Simulation summary

## A15 Mo3Ga (space group Pm-3n)
r2SCAN results
volumetric mass density: 9.85 g/cm^3
energy relative to competing phases: -120 meV atom⁻¹
E_coh per atom: 5.11 eV per atom
electronic DOS g(E_F): 0.45 per eV per atom

## rhombohedral Al1 Co1 Fe3 (space group R-3m, no. 166)
r2SCAN results
largest atom-resolved magnetic moment: 2.92 μB
μ_0M_s: 1.78 T
absolute value of the spin polarization at E_F: 44 %
FM stabilisation energy against the most favourable competing order: 95 meV per magnetic atom

## Na2Zn2S3 (space group P21/c), (111) surface
r2SCAN results
remark: perhaps lowered by a distortion
E_surf: 0.35 J/m2

## monoclinic I7 Nb1 Ta2 Te1 (space group Cm, no. 8)
HSE06+D3 results
magnetization M: 0.00 μB per atom

## CdAlSbS (space group Pca21), (010) surface
band alignment in G0W0 (on r2SCAN's bands) results
quasiparticle ionisation energy (IE) from G_0W_0: 5.88 eV
E_vac − E_CBM (G0W0, most stable face): 3.73 eV

## tetragonal Co8 Ni1 (space group I4/mmm, no. 139)
r2SCAN results
largest atom-resolved magnetic moment: 1.97 μB
μ_0M_s: 1.87 T
absolute value of the spin polarization at E_F: 62 %
FM stabilisation energy against the most favourable competing order: 202 meV per magnetic atom

## orthorhombic C1 Co3 (space group Pnma, no. 62)
r2SCAN results
volumetric mass density: 8.69 g/cm^3
energy relative to competing phases: 234 meV atom⁻¹
E_coh per atom: 5.21 eV per atom
electronic DOS g(E_F): 0.82 per eV per atom
measured: density = 8.07 g/cm³ (X-ray density)

## (10-11) trigonal Mg2 N2 Sr1 surface (space group P-3m1, no. 164)
r2SCAN+rVV10 results
E_surf: 0.98 J/m2

## orthorhombic Al1 As1 Se1 Zn1 (space group Pmn2_1, no. 31)
r2SCAN+rVV10 results
rigidity modulus: 37 GPa
E: 94 GPa

## (311) orthorhombic Be1 Ir1 Zr1 surface (space group Pmma, no. 51)
r2SCAN results
H adsorption energy (r2SCAN): -1.117 eV

## orthorhombic Hg1 Rb2 Se2 (space group Ibam, no. 72)
G₀W₀@r2SCAN (with r2SCAN's spin-orbit coupling added) results
calculated G0W0+SOC direct band gap: 2.71 eV
calculated minimum direct gap minus fundamental gap from G0W0 with spin-orbit coupling: 0.00 eV

## Bi7Cu16SeO32 (space group C2)
r2SCAN+U results
remark: the magnetic order is undecided
largest atom-resolved magnetic moment: 0.64 μB
μ_0M_s: 0.05 T
absolute value of the spin polarization at E_F: 84 %
FM stabilisation energy against the most favourable competing order: -4 meV per magnetic atom

## wolframite-type MgWO4 (space group P2/c, no. 13)
r2SCAN0 results
average volume per atom: 10.7 Å3/atom
measured: volume = 10.98 Å³/atom (diffraction)

## NiGeO3 (space group R-3), (0001) surface
the study of adsorption in HSE06 (starting from r2SCAN's structures) results
OH adsorption energy (HSE06): 1.40 eV

## monoclinic Al2 Ga1 N3 (space group Cm, no. 8)
HSE06+D3 results
average volume per atom: 10.5 Å3/atom

## orthorhombic Au2 Ga1 (space group Cmc2_1, no. 36)
PBEsol results
magnetization M: 0.00 μB per atom

## (010) orthorhombic Ga6 Hf5 Zr5 surface (space group Amm2, no. 38)
r2SCAN results
E_surf: 1.97 J/m2

## (100) monoclinic Cd2 Hf4 O1 surface (space group C2/m, no. 12)
r2SCAN results
work function: 4.08 eV

## cubic Ga1 Li1 Mg1 Pd1 (space group F-43m, no. 216)
r2SCAN results
rigidity modulus: 40 GPa
E: 103 GPa

## (0001) rhombohedral Bi6 O8 S1 surface (space group R-3, no. 148)
r2SCAN results
ionization energy: 5.50 eV

## rhombohedral Ag1 K1 (space group R-3m, no. 166)
the RPA on formation and cohesion (on r2SCAN's orbitals) results
formation energy from exact exchange plus RPA correlation (EXX+RPA): 0.09 eV per atom

## LiCuIn4 (space group I4/mcm), (001) surface
r2SCAN results
work function: 3.28 eV

## B20 NiSi, Co at an interstitial site
r2SCAN results
remark: with one Ni atom pushed out of its site, with the framework broken
E_b of one added Co atom: -1.63 eV

## (111) cubic Al1 Pd3 surface (space group Pm-3m, no. 221)
r2SCAN results
E_surf: 1.42 J/m2